tetragonal Na2Zn2CSe [P4mm] was studied in DFT-r2SCAN, where its conduction-band effective mass equals 0.15 m0.

trigonal In2Ga5AlP8 [P3m1] ([1-100] axis strained uniaxially by +2%) was studied in PET-OMAD-S (machine-learned potential), where its strain energy Es equals 2.717 meV atom⁻¹ and its uniaxial stress (tension positive) equals 2.047 GPa.

C-type Lu2Si2O7 was studied in DFT-PBE, where its volume equals 12.9 A^3/atom. When Lu2Si2O7 (C2/m) is measured, the volume is 12.51 Å³/atom (293 K, diffraction).

tetragonal ordered Ge0.125Si0.875 [P-4m2] ((001) in-plane biaxial strain of -3%, no out-of-plane cell relaxation) was studied in revPBE, where its strain energy Es equals 25.04 meV atom⁻¹ and its mean in-plane normal stress in the tension-positive convention equals -6.740 GPa.

hexagonal CrVAs2Cl2 [P-6m2] ([11-20] axis strained uniaxially by -0.5%) was studied in rev-vdW-DF2 (remark: doubtful), where its volume equals 17.9 A^3/atom.

Within DFT (LDA), tetragonal Ti2MnRu [P4/mmm] is found to have a volume of 13.1 A^3/atom.

Mg14AgSb [P-6m2] was studied in DFT-PBEsol, where its volume equals 21.7 A^3/atom.

hexagonal MgGa2SiO6 [P-6m2] was studied in DFT-PBE (remark: doubtful), where its unit-cell parameter c equals 11.86 Å.